DFT results

Ba substituting for Lu in lutetium trihydride (LuH3) (space group P-3c1) (1 of 6 replaced) was studied in vdW-DF-C09, where its computed largest spacing between adjacent energy levels near the Fermi level equals 0.271 eV and its computed energy gap between occupied and unoccupied states equals 0.000 eV.
ullmannite-type IrSbS was studied in DFT (PBEsol), where its computed largest spacing between adjacent energy levels near the Fermi level equals 1.274 eV and its computed energy gap between occupied and unoccupied states equals 1.274 eV.
S substituting for O (2-fold site) in Sc2V2O7 (space group C2/m) (14.3% S-doped) was studied in r2SCAN meta-GGA, where its computed largest spacing between adjacent energy levels near the Fermi level equals 1.314 eV and its computed energy gap between occupied and unoccupied states equals 0.509 eV.
Al substituting for In (next to 2 P and 2 Sb) in ordered InP0.2As0.4Sb0.4 (space group Imm2) (10% Al-doped) was studied in HSE06 hybrid DFT, where its computed largest spacing between adjacent energy levels near the Fermi level equals 0.481 eV and its computed energy gap between occupied and unoccupied states equals 0.481 eV.
Ge substituting for Al in ordered Ga0.75Al0.25P (space group I212121) (1 of 4 replaced) was studied in PBEsol+D3, where its computed largest spacing between adjacent energy levels near the Fermi level equals 1.037 eV and its computed energy gap between occupied and unoccupied states equals 0.000 eV.
Within DSH, Cs2PbZn2S4 (space group C2/m) is found to have a computed largest spacing between adjacent energy levels near the Fermi level of 2.851 eV and a computed energy gap between occupied and unoccupied states of 2.851 eV.
Al substituting for Mg (site 1 of 3) in ordered Mg0.625Zn0.375O (space group R-3m) (20% Al-doped) was studied in HSE06 hybrid DFT, where its computed largest spacing between adjacent energy levels near the Fermi level equals 2.801 eV and its computed energy gap between occupied and unoccupied states equals 0.000 eV.
As measured, undoped SrY2O4 (Pnma) has a band gap of 6.1 eV (vacuum-ultraviolet reflectance). Lu substituting for Y in strontium yttrium oxide (SrY2O4) (space group Fd-3m) (1 of 8 replaced) was studied in r2SCANh, where its computed largest spacing between adjacent energy levels near the Fermi level equals 5.016 eV and its computed energy gap between occupied and unoccupied states equals 5.016 eV.
Zn substituting for Cu in La3CuSnS7 (space group P63) (1 of 4 replaced) was studied in DFT (PBEsol), where its computed largest spacing between adjacent energy levels near the Fermi level equals 1.579 eV and its computed energy gap between occupied and unoccupied states equals 0.000 eV.
When undoped BiSeI (SbSI type, Pnma) is measured, the band gap is 1.32 eV. Within mBEEF, Te substituting for I in bismuth selenoiodide (BiSeI) (space group P21/m) (1 of 8 replaced) is found to have a computed largest spacing between adjacent energy levels near the Fermi level of 1.262 eV and a computed energy gap between occupied and unoccupied states of 0.000 eV.
A neutral O vacancy (site 2 of 2) in ScSi2TaO8 (space group I-4) (24-atom cell) was studied in M05-2X, where its computed largest spacing between adjacent energy levels near the Fermi level equals 5.495 eV and its computed energy gap between occupied and unoccupied states equals 5.495 eV.
Within r2SCAN meta-GGA, ordered Sn0.375Si0.625 (space group I-42m) is found to have a computed largest spacing between adjacent energy levels near the Fermi level of 0.711 eV and a computed energy gap between occupied and unoccupied states of 0.711 eV.
Within DFT (PBEsol), a neutral As-site vacancy (site 4 of 7) in In4GaAl2As7 (space group Cm) (42 atoms/cell) (remark: doubtful) is found to have a computed largest spacing between adjacent energy levels near the Fermi level of 0.649 eV.
Within WC, a neutral P-on-Al antisite (site 3 of 3) in GaAl3As2P2 (space group Pm) (32-atom cell) is found to have a computed largest spacing between adjacent energy levels near the Fermi level of 0.445 eV and a computed energy gap between occupied and unoccupied states of 0.147 eV.
Cd substituting for In (site 1 of 2) in ordered In0.5Ga0.5Se0.25Te0.75 (space group P3m1) (1 of 8 replaced) was studied in HSE06+D3(BJ), where its computed largest spacing between adjacent energy levels near the Fermi level equals 0.623 eV and its computed energy gap between occupied and unoccupied states equals 0.000 eV.
When undoped HfSe3 (ZrSe3 type, P21/m) is measured, the optical gap is 1.02 eV (diffuse reflectance spectroscopy). Within N12, Pd substituting for Se (site 3 of 3) in hafnium triselenide (HfSe3) (space group P21/m) (1 of 24 replaced) is found to have a computed largest spacing between adjacent energy levels near the Fermi level of 0.377 eV and a computed energy gap between occupied and unoccupied states of 0.377 eV.
Within r2SCAN meta-GGA, Si substituting for Ga in GaAl3BAs5 (space group R3m) (1 of 4 replaced) is found to have a computed largest spacing between adjacent energy levels near the Fermi level of 0.679 eV and a computed energy gap between occupied and unoccupied states of 0.000 eV.
Within HSE06 hybrid DFT, a neutral Sn-site vacancy (site 1 of 2) in a sheet of MgSn3O4 (32 atoms/cell) is found to have a computed largest spacing between adjacent energy levels near the Fermi level of 1.555 eV, a computed energy gap between occupied and unoccupied states of 1.207 eV, a total spin magnetic moment of the cell of 2 μB and a largest single-site spin moment (m_max) of 0.109 μB.
Within r2SCAN+D4, In substituting for Al (next to 2 As and 2 Sb) in ordered Ga0.2Al0.8As0.8Sb0.2 (space group F222) (1 of 12 replaced) is found to have a computed largest spacing between adjacent energy levels near the Fermi level of 1.160 eV and a computed energy gap between occupied and unoccupied states of 1.160 eV.
In experiments on WTe2 (1T' monolayer, Pmn21), the band gap is 0.06 eV (monolayer, film, doped, ARPES). Within HISS, 2H-tungsten ditelluride is found to have a computed largest spacing between adjacent energy levels near the Fermi level of 1.270 eV and a computed energy gap between occupied and unoccupied states of 1.270 eV.
A neutral Al-site vacancy (site 1 of 4) in ordered In0.375Ga0.125Al0.5As (space group Pm) (32 atoms/cell) was studied in HSE06 hybrid DFT (remark: doubtful: the moment doesn't fit the electron count, so bands are partly filled on this k-mesh), where its computed largest spacing between adjacent energy levels near the Fermi level equals 0.767 eV, its computed energy gap between occupied and unoccupied states equals 0.000 eV, its total spin magnetic moment of the cell equals 1.5 μB and its largest single-site spin moment (m_max) equals 0.339 μB.
Within HSE06 hybrid DFT, a neutral H-site vacancy in SrAsH (space group R3m) (48 atoms/cell) is found to have a computed largest spacing between adjacent energy levels near the Fermi level of 1.277 eV and a computed energy gap between occupied and unoccupied states of 0.000 eV.
GaAl5P5As (space group P3m1) was studied in DSH, where its computed largest spacing between adjacent energy levels near the Fermi level equals 2.153 eV and its computed energy gap between occupied and unoccupied states equals 2.153 eV.
Co substituting for Cu in Sr2Cu2HfSe5 (space group C2/m) (25% Co-doped) was studied in r2SCANh, where its computed largest spacing between adjacent energy levels near the Fermi level equals 0.643 eV, its computed energy gap between occupied and unoccupied states equals 0.643 eV, its total spin magnetic moment of the cell equals 2 μB and its largest single-site spin moment (m_max) equals 1.969 μB.